First-principles data

Calculations on Ba2In2O5 [Ima2] (+2.4% uniaxial strain along [100]) with HSE06 hybrid DFT yield a theoretical smallest valence-to-conduction band gap at the same k-point of 2.093 eV. In experiments on Ba2In2O5 (Ima2), the optical gap is 2.94 eV (at an unstated temperature, by diffuse reflectance spectroscopy, on a polycrystal).